{"compound": "Sn4SiC5", "space_group": "R3m, No. 160", "method": "PET-OMat-S (machine-learned potential)", "remark": "doubtful: it includes the strain energy of another functional's geometry", "formation energy [eV per atom]": 1.22}
{"compound": "C18H8N4S2", "space_group": "C2/m", "method": "HSE06+D3(BJ)", "remark": "doubtful: it includes the strain energy of another functional's geometry", "formation energy [eV per atom]": 0.13}
{"compound": "Ga2TeSe", "space_group": "P-3m1, No. 164", "system": "P-3m1 ordering, 17% unlike pairs", "method": "LDA", "formation energy [eV per atom]": -0.40}
{"compound": "Li2HfS2Se", "space_group": "C2/m", "method": "r2SCAN", "remark": "doubtful: it includes the strain energy of another functional's geometry", "formation energy [eV per atom]": -1.60}
{"compound": "Cu2ZnGaTe4", "space_group": "I-4, No. 82", "method": "r2SCAN", "formation energy [eV per atom]": -0.33}
{"compound": "LaCuGe", "space_group": "P6_3/mmc, No. 194", "method": "r2SCAN", "formation energy [eV per atom]": -0.76}
{"compound": "Ca2ZrO2Se2", "space_group": "I4/mmm, No. 139", "method": "r2SCAN", "formation energy [eV per atom]": -2.75}
{"compound": "Na3PTe4", "space_group": "Pmn2_1, No. 31", "method": "r2SCAN+D3(BJ)", "remark": "doubtful: it includes the strain energy of another functional's geometry", "formation energy [eV per atom]": -0.57}
{"compound": "AuCoS2", "space_group": "C2/c", "method": "MACE-MPA-0 (machine-learned potential)", "formation energy [eV per atom]": -0.26}
{"compound": "Na3LiO4", "space_group": "Amm2, No. 38", "method": "r2SCAN", "remark": "doubtful: it relaxed to a cell whose proportions differ from the given one's by over 8%", "formation energy [eV per atom]": -1.23}
{"compound": "ZrZn2Sb", "space_group": "I-4m2, No. 119", "method": "LDA", "remark": "doubtful: it includes the strain energy of another functional's geometry", "formation energy [eV per atom]": -0.35}
{"compound": "KIrTe2", "space_group": "R-3m", "method": "LDA", "formation energy [eV per atom]": -0.54}
{"compound": "K2CdSiSe4", "space_group": "I-42m", "method": "HSE06", "formation energy [eV per atom]": -0.86}
{"compound": "Cd5OSe4", "space_group": "I-4m2, No. 119", "method": "PBEsol", "formation energy [eV per atom]": -0.61}
{"compound": "In4BPAs4", "space_group": "Imm2", "method": "vdW-DF2", "formation energy [eV per atom]": -0.01}
{"compound": "Nb2Al", "space_group": "I4/mmm, No. 139", "method": "RPA@r2SCAN", "formation energy [eV per atom]": -0.19}
{"compound": "Ni2CuAl", "space_group": "Pmmn, No. 59", "method": "mBEEF", "formation energy [eV per atom]": -0.44, "lab value": "Ni2CuAl (alloy, Pm-3m): formation enthalpy = -155.6 kJ/mol (high-temperature direct reaction calorimetry)"}
{"compound": "CoNi3Ge2Si2", "space_group": "Amm2", "method": "SevenNet-0 (machine-learned potential)", "formation energy [eV per atom]": -0.33}
{"compound": "2H-MoSSe", "space_group": "P6_3mc, No. 186", "method": "SCAN+rVV10", "formation energy [eV per atom]": -0.58}
{"compound": "ScAgNiGa", "space_group": "P-6m2, No. 187", "method": "TM", "remark": "doubtful: it includes the strain energy of another functional's geometry", "formation energy [eV per atom]": -0.38}
{"compound": "LaRuFeSi2", "space_group": "I-4m2, No. 119", "method": "PBEsol", "formation energy [eV per atom]": -0.76}
{"compound": "C7H5Sb", "space_group": "Pc, No. 7", "method": "rVV10", "remark": "doubtful: the cell isn't fully relaxed", "formation energy [eV per atom]": 0.26}
{"compound": "rubidium germanium trichloride (RbGeCl3)", "space_group": "Pmn2_1, No. 31", "method": "LDA", "remark": "doubtful: it includes the strain energy of another functional's geometry", "formation energy [eV per atom]": -1.40}
{"compound": "Lu2Pt2O7", "space_group": "Fd-3m", "method": "MACE-MPA-0 (machine-learned potential)", "formation energy [eV per atom]": -2.22}
{"compound": "TaRuCoPt", "space_group": "Pmmm", "method": "HSE06", "remark": "doubtful: it includes the strain energy of another functional's geometry", "formation energy [eV per atom]": -0.39}
{"compound": "InGaF6", "space_group": "R-3, No. 148", "method": "PBEsol", "formation energy [eV per atom]": -2.57}
{"compound": "Li2HgSiSSe3", "space_group": "Cm", "method": "r2SCAN", "formation energy [eV per atom]": -0.88}
{"compound": "IrCo3Ni2", "space_group": "Amm2, No. 38", "method": "PBEsol", "formation energy [eV per atom]": 0.02}
{"compound": "CuSeF", "space_group": "C2/m, No. 12", "method": "r2SCAN", "remark": "doubtful: it includes the strain energy of another functional's geometry", "formation energy [eV per atom]": -0.75}
{"compound": "Sc2ZnS", "space_group": "Cmcm", "method": "r2SCAN", "formation energy [eV per atom]": -1.25}
{"compound": "Sc6SnGeSe4", "space_group": "C2/m, No. 12", "method": "r2SCAN+rVV10", "remark": "doubtful: it includes the strain energy of another functional's geometry", "formation energy [eV per atom]": -1.52}
{"compound": "BaMnS2O8", "space_group": "R-3, No. 148", "method": "PBEsol", "formation energy [eV per atom]": -1.94}